Calculated properties

cubic lanthanum dihydride by LDA -> compression modulus 70 GPa; vs experimental value: bulk modulus = 66.7 GPa (at room temperature, by high-pressure x-ray diffraction)
rhombohedral ordered Ge0.125Si0.875 in R3m, #160 by PET-OMAD-S (machine-learned potential) -> compression modulus 85 GPa
cubic Li2PdGa intermetallic in F-43m, #216 by PBEsol -> compression modulus 77 GPa
tetragonal Zr2HfCN2 in I4/mmm, #139 by MACE-MPA-0 (machine-learned potential) -> compression modulus 266 GPa
tetragonal niobium monophosphide in I41md, #109, pressure: 6 GPa by PET-OMAD-S (machine-learned potential) -> compression modulus 203 GPa; vs experimental value: NbP (I41md) at ambient pressure: bulk modulus = 207 GPa (synchrotron XRD in a diamond anvil cell)
tetragonal ordered Cd0.5Zn0.5Te in P-4m2, #115 by PET-OMAD-S (machine-learned potential) -> compression modulus 43 GPa
AlB2-type vanadium diboride in P6/mmm, #191 by PBEsol -> compression modulus 300 GPa; vs experimental value: bulk modulus = 322 GPa
cubic Nb7Au intermetallic in Im-3m, #229 by GFN1-xTB (tight binding) -> compression modulus 123 GPa
gold by PBEsol -> compression modulus 174 GPa; vs experimental value: bulk modulus = 172.5 GPa (single crystal, 300 K, ultrasonic pulse-echo)
rhombohedral Si5Sn in R32, #155 by PET-MAD-S 1.6 (machine-learned potential) -> compression modulus 66 GPa
full-Heusler YPd2Sn by PET-OMAD-S (machine-learned potential) -> compression modulus 115 GPa
cubic ScPb3Se4 (scandium lead selenide) in Pm-3m, #221 by PET-OMAD-S (machine-learned potential) -> compression modulus 56 GPa
wurtzite zinc monosulfide, -2% isotropic strain within the (0001) plane by PBEsol -> compression modulus 88 GPa; vs experimental value: unstrained ZnS (P63mc): bulk modulus = 80 GPa (energy-dispersive x-ray diffraction in a diamond anvil cell)
trigonal Nb2Si (niobium silicide) in P-3m1, #164 by r2SCAN -> compression modulus 155 GPa
B1 lithium bromide by PBE -> compression modulus 26 GPa; vs experimental value: bulk modulus = 23.8 GPa
zinc-blende CdSe in F-43m, at 3 GPa by PBEsol -> compression modulus 66 GPa; vs experimental value: CdSe (wurtzite, P63mc) at ambient pressure: bulk modulus = 53 GPa
tetragonal TiAlN2 (titanium aluminum nitride) in P-4m2, #115 by PET-OMAD-S (machine-learned potential) -> compression modulus 195 GPa
tetragonal AgRu3 intermetallic in I4/mmm, #139 by PET-OMat-S (machine-learned potential) -> compression modulus 240 GPa
AlB2-type niobium diboride in P6/mmm, #191, pressure: 2 GPa by PET-OMAD-S (machine-learned potential) -> compression modulus 257 GPa
trigonal AgCuTi intermetallic in P3m1, #156 by EAM (force field) -> compression modulus 110 GPa
wurtzite boron monoarsenide by PBE -> compression modulus 132 GPa; vs experimental value: BAs (zinc blende, F-43m): bulk modulus = 148 GPa
2H-LiNbS2 in P63/mmc by PET-OMAD-S (machine-learned potential) -> compression modulus 80 GPa
muriate of potash by PBE -> compression modulus 16 GPa; vs experimental value: bulk modulus = 18.1 GPa (adiabatic)
rhombohedral CaCd intermetallic in R-3m, #166 by PBEsol -> compression modulus 36 GPa
tetragonal ordered Al0.75Ga0.25N in P-4m2, #115 by PBEsol -> compression modulus 199 GPa
fcc Ca in Fm-3m, at 1.5 GPa by PBEsol -> compression modulus 22 GPa; vs experimental value: Ca (Fm-3m) at ambient pressure: bulk modulus = 17.2 GPa
platinum by PBE -> compression modulus 253 GPa; vs experimental value: bulk modulus = 278.3 GPa (298 K, isothermal)
OsSi in Pm-3m by PBEsol -> compression modulus 317 GPa
TaRhCo2 in P4/mmm by PET-OMat-S (machine-learned potential) -> compression modulus 240 GPa
beta-cristobalite silicon(IV) oxide in I-42d, #122 by PBEsol -> compression modulus 23 GPa; vs experimental value: SiO2 (amorphous, fused quartz): bulk modulus = 36.5 GPa
B2 SrCd by PBEsol -> compression modulus 28 GPa
CdMgSe2 in R3m by PET-OMAD-S (machine-learned potential) -> compression modulus 49 GPa